First-principles data

crystal, symmetry, system, theory, remark, result, experiment
Pd2GeSi, Pmc21, +1.5% biaxial strain in the (001) plane, rev-vdW-DF2, -, calculated bandgap energy 0.0 eV, -
SiO2, P6422, "-2.4% biaxial strain in the (0001) plane, other dimensions held", PBE+D3, doubtful, hole effective mass (harmonic mean over directions) 2.154 m_0, -
In4AsPSb2, "Pm, No. 6", -1% uniaxial strain along [100], PET-OMAD-S (machine-learned potential), -, mean atomic volume 30 A^3/atom, -
HfTiGe2Si2, "C2, No. 5", -, WC, -, density of states N(E) averaged over approximately E_F ± 0.2 eV 0.352 states/eV per atom, -
HfSnO4, "P4/mmm, No. 123", on the lattice of HfTiO4, GGA-PBEsol, -, effective mass of electrons 0.45 m_0, -
GeSi3, "P3m1, No. 156", -1% biaxial strain in the (10-10) plane, GFN1-xTB (tight binding), -, mean atomic volume 22 A^3/atom, -
W2MoO9, P4/mmm, -, GGA-PBEsol, -, mean atomic volume 14 A^3/atom, -
SrFe2P4O14, "P-1, No. 2", -1.5% biaxial strain in the (001) plane, MACE-MPA-0 (machine-learned potential), not the ground state, mean atomic volume 13 A^3/atom, "unstrained SrFe2P4O14 (P-1): volume = 12.15 Å³/atom (298 K, diffraction)"
rutile (titania), -, -, GGA-PBE, -, unit-cell edge length a 4.646 Å; c 2.965 Å; ρ 4.144 g cm⁻³; mean distance to the closest neighbouring atom 1.959 Å; minimum first-shell distance around Ti 1.959 Å; maximum first-shell Ti–neighbour separation r_max 2.005 Å, "a = 4.58, c = 2.95 Å (rutile), density = 4260 kg/m³ (rutile, 298 K)"
chalcopyrite copper indium diselenide, -, +2% uniaxial strain along [001], GGA-PBE, doubtful, mean transverse strain ε_trans -0.808 %, -
LaNaO2, "R-3m, No. 166", -, DFT-LDA, -, calculated bandgap energy 1.8 eV, -
L12 Ni3Fe, "Pm-3m, No. 221", -, GGA-PBE, -, unit-cell edge length a 3.543 Å; ρ 8.660 g cm⁻³; mean distance to the closest neighbouring atom 2.505 Å; shortest interatomic distance involving Ni 2.505 Å, a = 3.552 Å (ordered Cu3Au type)
Ga2AlAs3, "Cm, No. 8", -, GGA-PBE, -, ρ 4.540 g cm⁻³; mean distance to the closest neighbouring atom 2.489 Å; unit-cell edge length a 7.050 Å; lattice parameter b 12.21 Å; c 7.049 Å; conventional unit-cell parameter β 109.5 deg, -
rock-salt germanium carbide, "Fm-3m, No. 225", -, r2SCAN+D3(BJ), doubtful: it includes the strain energy of another functional's geometry, formation energy 1.2 eV per atom, -
NiAs-type BiNi, "P6_3/mmc, No. 194", -, GGA-PBE, -, mean atomic volume 20 A^3/atom, -
WNbCSi, "R3m, No. 160", +2.4% biaxial strain in the (0001) plane, r²SCAN, -, "density of states N(E) averaged over approximately E_F ± 0.2 eV 0.674 states/eV per atom; mean Fermi speed 4.048 10⁵ m/s; energy difference ΔE with respect to the unstrained lattice 8.290 meV atom⁻¹; average in-plane normal stress (+ tensile, − compressive) 4.641 GPa", -